DFT results

At the revTPSS level, monoclinic TiSi3O8 (P2/m, No. 10) (+1.5% biaxial strain in the (001) plane) (remark: doubtful) shows an effective mass of electrons of 1.10 m0. According to DFT-PBEsol, orthorhombic KCNS (+3% uniaxial strain along [100]) has a cell volume per atom of 21 Å³/atom. In the lab, unstrained KCNS (Pbcm) shows a volume of 20.93 Å³/atom (diffraction). According to rev-vdW-DF2, AlGaS2Te (Pmm2) (+3% shear strain between [100] and [001]) has a calculated band gap E_g of 2.2 eV. According to vdW-DF2, SrCrO2 (P4/mmm) (+2% biaxial strain in the (100) plane, other dimensions held) has a calculated band gap E_g of 0.2 eV.